Simulation summary

[r2SCAN+U+rVV10] triclinic Cu2VO3(AsO4) (P-1): bulk elastic modulus = 60 GPa
[DFT (r2SCAN)] rhombohedral CaNi4O8 (R-3m): bulk elastic modulus = 108 GPa
[DFT (r2SCAN)] tetragonal YZnSn2 (P4/nmm): bulk elastic modulus = 67 GPa
[DFT (r2SCAN)] monoclinic Ti8CN2 (C2/m): bulk elastic modulus = 167 GPa
[r2SCAN+rVV10] orthorhombic CaZn2 (Imma): bulk elastic modulus = 53 GPa
[r2SCAN+D4] tetragonal AuI (P4_2/ncm): bulk elastic modulus = 14 GPa; vs observed: bulk modulus = 18.1 GPa (295 K, synchrotron powder XRD in a diamond-anvil cell to 3.3 GPa)
[DFT (r2SCAN)] monoclinic Ba2(O2)F2 (C2/m): bulk elastic modulus = 67 GPa
[DFT (r2SCAN)] orthorhombic Pd3Cu13 (Amm2): bulk elastic modulus = 167 GPa